DFT results

With r2SCAN+U, we obtain for CdNiCl5 (C2/c) an electrons per atom (filled shells, Cd 4d) of 10, a band centre from the valence band top (filled shells, Cd 4d) of -6.81 eV, an electrons per atom (filled shells, Ni 3d) of 8.2, a band centre from the valence band top (filled shells, Ni 3d) of -3.48 eV, an electrons per atom (filled shells, Cl 3p) of 5.5 and a band centre from the valence band top (filled shells, Cl 3p) of -1.72 eV.
With r2SCAN, we obtain for sodium palladium indium fluoride (NaPdInF6) (P-31c) a theoretical least direct gap of 2.77 eV.
With r2SCAN, we obtain for Cu2NiCr3Se8 (R-3m) a magnetic moment of 0.00 μB/atom.
Calculations on VTeS (P3m1) with HSE06 yield a theoretical band gap of 0.00 eV.
Calculations on Ba(IO3)2·H2O (C2/c) with r2SCAN yield a nearest neighbours (H–O) of 0.97 Å, a nearest neighbours (I–O) of 1.80 Å and a nearest neighbours (Ba–O) of 2.69 Å.
With r2SCAN+rVV10, we obtain for Cs2PSe5 (P-1) a gap slope with pressure of -129 meV/GPa, a theoretical gap slope with log volume of 1.78 eV, a theoretical least direct gap slope with log volume of 0.47 eV and a hydrostatic bulk modulus of 13.7 GPa.
Calculations on zirconium palladium nitride (Zr3PdN) (Cmcm) with r2SCAN yield a formation energy of -1.15 eV/atom.
Calculations on barium plutonium oxide (Ba5Pu3O12) (P-62m) with r2SCAN yield a theoretical band gap of 0.00 eV.
With r2SCAN, we obtain for ErZnAsO (P4/nmm) a distance to the next valence band of 0.00 eV.
With r2SCAN, we obtain for intermetallic SrAu2In2 (Pnma) a mean Bader basin volume (Sr) of 20.1 Å³, a mean Bader basin volume (Au) of 29.4 Å³ and a mean Bader basin volume (In) of 22.6 Å³.
With r2SCAN, we obtain for intermetallic LaPdPt2 (P4/mmm) a width of hyperbolic range of 0.03 eV and a mean interband ε2 from 800 to 2500 nm of 3.8.
With r2SCAN+rVV10, we obtain for C9H12N2O2S (P2_1) a mean Bader basin volume (C) of 10.0 Å³, a mean Bader basin volume (H) of 5.9 Å³, a mean Bader basin volume (O) of 18.0 Å³, a mean Bader basin volume (N) of 14.3 Å³ and a mean Bader basin volume (S) of 4.3 Å³.
With r2SCAN+rVV10, we obtain for lithium thallium protactinium telluride (LiTl2PaTe4) (P2/m) an electrons per atom (filled shells, Te 5s) of 1.7, a band centre from the valence band top (filled shells, Te 5s) of -10.55 eV, an electrons per atom (filled shells, Te 5p) of 4.3 and a band centre from the valence band top (filled shells, Te 5p) of -2.05 eV.
Calculations on C12H12Ag2N8Zn (P-42_1c) with r2SCAN+rVV10 yield a mean Bader basin volume (Ag) of 24.9 Å³, a mean Bader basin volume (Zn) of 12.0 Å³, a mean Bader basin volume (C) of 10.6 Å³, a mean Bader basin volume (N) of 13.8 Å³ and a mean Bader basin volume (H) of 6.5 Å³.
Calculations on Sm2SiO4Te (Pbcm) with r2SCAN yield a volume of 15.5 Å³/atom. In the lab, it shows a volume of 15.22 Å³/atom (diffraction).
Calculations on sodium cerium protactinium telluride (Na2CePaTe4) (P2/m) with HSE06 yield a theoretical band gap of 0.00 eV.
With r2SCAN, we obtain for Sr2Pt6SiB (R-3m) a nearest neighbours (Pt–B) of 2.13 Å, a nearest neighbours (Pt–Si) of 2.47 Å and a nearest neighbours (Sr–Pt) of 3.12 Å.
Calculations on CaIrGe2 (Cmcm) with r2SCAN yield a plasma frequency of 4.84 eV, a rms Fermi velocity of 6.52 ×10⁵ m/s, a resistivity times mean free path of 14.5 ×10⁻¹⁶ Ω m², a lowest plasma frequency of 3.41 eV, a highest plasma frequency of 5.91 eV and a resistivity times mean free path along best axis of 9.74 ×10⁻¹⁶ Ω m².
With r2SCAN, we obtain for Ni2In-type calcium hydride a shear modulus of 32.6 GPa, a Young's modulus of 80.5 GPa, a Poisson ratio of 0.23, a density of 2.10 g/cm³, a hydrostatic bulk modulus of 47.1 GPa and a universal anisotropy index of 0.91. Measurements on CaH2 (orthorhombic, Pnma) find a density of 1.9 g/cm³ (calculated from unit cell).
Calculations on CsLa3CBr6 (C2/m) with r2SCAN yield a r2SCAN gap without the coupling of 0.51 eV.
Calculations on intermetallic Ta3V8Mo (P3m1) with r2SCAN (remark: metallic, and in good metals electrons carry most of the heat) yield a bulk over shear modulus of 2.89, a longitudinal sound speed of 5.65 km/s, a transverse sound speed of 2.75 km/s, a mean sound speed of 3.09 km/s, a Debye temperature of 375 K and a minimum lattice thermal conductivity of 1.0 W/(m K).
Calculations on lanthanum ruthenium gold carbide (La2RuAuC) (P4/mmm) with r2SCAN yield a nearest neighbours (Ru–C) of 1.94 Å, a nearest neighbours (La–C) of 2.67 Å and a nearest neighbours (La–Au) of 3.30 Å.
With r2SCAN+rVV10, we obtain for AuPaI6 (P-1) a mean Bader basin volume (Au) of 27.9 Å³, a mean Bader basin volume (Pa) of 20.7 Å³ and a mean Bader basin volume (I) of 46.4 Å³.
With r2SCAN+rVV10, we obtain for yttrium cobalt chloride (Y7CoCl12) (R-3) a mean Bader charge (Y) of 1.80 e, a mean Bader charge (Co) of -3.03 e and a mean Bader charge (Cl) of -0.80 e.